DFT results

DFT-PBEsol run on CoPt2Ni4 (C2/m), (110) surface, 10.0 Å film finished: D(E) averaged from about 0.2 eV below to about 0.2 eV above E_F = 1.480 states/eV per atom, spin polarisation near the Fermi level = -71.17 %, highest spin moment of any atom = 1.987 Bohr magnetons
r2SCAN+SOC run on Ba2Ir3O9 (I23), La substituting for Ba, 1 in 4 finished: D(E) averaged from about 0.4 eV below to about 0.4 eV above E_F = 0.469 states/eV per atom
DFT-r2SCAN run on Ba3Se2Po (P-3m1) finished: electron band mass = 0.41 m₀
r2SCAN0 run on SrRu2O6 (P-31m), Y_{Ru}, Y doping level: 16.7% finished: calculated maximum gap around the Fermi energy = 1.790 eV, calculated E_LUMO − E_HOMO = 0.000 eV, total spin moment per cell = 1 Bohr magnetons, highest spin moment of any atom = 2.123 Bohr magnetons; vs experimental value: undoped SrRu2O6 (P-31m): band gap = 0.4 eV (single crystal, 10 K, Ru L3 RIXS)